First-principles data

cubic cesium germanium bromide [Pm-3m, No. 221]; r²SCAN; harmonic mean of the directional hole effective masses: 0.061 m₀; Voigt–Reuss–Hill shear modulus: 15.06 GPa; VRH Young's modulus: 37.84 GPa; C11: 54.75 GPa; C12: 11.51 GPa
rhombohedral HfCd2GeO6 [R3, No. 146]; GGA-PBEsol; mean atomic volume: 11 Å^3/atom
orthorhombic ordered NiGe0.5Si0.5 [Pmn21, No. 31]; SevenNet-l3i5 (machine-learned potential); Voigt–Reuss–Hill shear modulus: 45.72 GPa; VRH Young's modulus: 125.1 GPa; ν (Hill average): 0.368; vL (polycrystal): 5.577 km s⁻¹; polycrystalline transverse sound velocity: 2.549 km s⁻¹; Debye temperature derived from elastic moduli: 365.0 K
rhombohedral AgHfTeSe [R3m, No. 160], at 8 GPa; GGA-PBE; calculated band gap: 0.0 eV
ZrO2 [Pca21]; rigid-ion Morse (force field); incompressibility: 283 GPa; vs experiment: ZrO2 (ZrO2 type, 7-coordinated, P21/c): bulk modulus 210 GPa
trigonal AlNi2 [P-3m1, No. 164]; r²SCAN; lattice parameter a: 3.979 angstrom; c lattice constant: 4.909 angstrom; density ρ: 7.124 g/cm^3; mean distance to the closest neighbouring atom: 2.403 angstrom
hexagonal ordered V5Sn1.5Si1.5 [P-62m, No. 189], -3.6% biaxial strain in the (10-10) plane; SCAN; average DOS within approximately ±0.4 eV of the Fermi level: 0.686 states/eV per atom
TaNbAsP [Cm], -2.25% biaxial strain in the (010) plane; DFT-LDA; average DOS within approximately ±0.2 eV of the Fermi level: 0.153 states/eV per atom
Zn3S2Se [P3m1]; PW91 (remark: doubtful: it includes the strain energy of another functional's geometry); formation enthalpy: -0.8 eV atom⁻¹
PdNi2ZnSb4 [P2/m]; GGA-PBE; formation enthalpy: -0.2 eV atom⁻¹
rhombohedral HfBaGeCl [R3m, No. 160]; GGA-PBE; mean atomic volume: 27 Å^3/atom
SrHf5 [P2/m]; GGA-PBEsol; average DOS within approximately ±0.2 eV of the Fermi level: 1.231 states/eV per atom
hexagonal TiGe [P63/mmc, No. 194]; PET-MAD-S 1.6 (machine-learned potential); incompressibility: 77 GPa
monoclinic MoTaS4 [Pm, No. 6]; vdW-DF-cx; calculated band gap: 0.0 eV
CeRhCd2In3 [P-4m2], +3% biaxial strain in the (100) plane; PET-OMat-S (machine-learned potential); E_strain: 14.34 meV atom⁻¹; avg. in-plane stress (+ = tension): 2.923 GPa
rhombohedral ordered Sn0.75Si0.25O2 [R-3, No. 148], +2.4% biaxial strain in the (0001) plane, other dimensions held; GGA-PBEsol; conduction-band effective mass: 0.14 m₀
cubic Au4NF [P-43m, No. 215], at 5 GPa; GGA-PBEsol (remark: doubtful); mean atomic volume: 18 Å^3/atom
SnSSe, sheet, -1.2% uniaxial strain along a shortest lattice vector; HSE06@PBE; calculated Eg^dir: 2.154 eV
Pb3Ag3AsP2 [P-6], on the lattice of Ca3Ag3AsP2; GGA-PBE; calculated band gap: 0.0 eV
rhombohedral BaTiO3 [R3m], -1.5% biaxial strain in the (0001) plane; WC; calculated Eg^dir: 2.375 eV; vs experiment: unstrained BaTiO3 (tetragonal, P4mm): smallest direct gap 3.13 eV (single crystal, 298 K, from k^2 extrapolation, optical absorption edge)
ordered W0.5Mo0.5Se2, nanosheet, -1% biaxial strain in its plane; SCAN; valence band maximum below the vacuum level: 5.4 eV
monoclinic Sn2HfS6 [C2/m, No. 12], at 3 GPa; PBE+D3(BJ); lattice parameter a: 12.62 angstrom; lattice parameter b: 3.600 angstrom; c lattice constant: 8.429 angstrom; density ρ: 5.395 g/cm^3; mean distance to the closest neighbouring atom: 2.541 angstrom; shortest S–neighbor distance in the first coordination shell: 2.527 angstrom
NaCl-type silver fluoride, +2.25% biaxial strain in the (001) plane; GGA-PBE; density ρ: 6.576 g/cm^3; mean distance to the closest neighbouring atom: 2.432 angstrom; shortest Ag–neighbor distance in the first coordination shell: 2.432 angstrom; distance from silver to the furthest atom in its first coordination sphere: 2.566 angstrom; lattice strain perpendicular to the (001) planes: -3.073 %; vs experiment: unstrained AgF (Fm-3m): density 7.076 g/cm³ (293 K)
tetragonal SnZrBa2O6 [P4/mmm, No. 123], +2.4% biaxial strain in the (110) plane, other dimensions held; HSE06@PBE; calculated Eg^dir: 4.850 eV; vs experiment: unstrained BaZr0.5Sn0.5O3 (alloy, Pm-3m): band gap 4.2 eV (UV-vis diffuse reflectance at room temperature)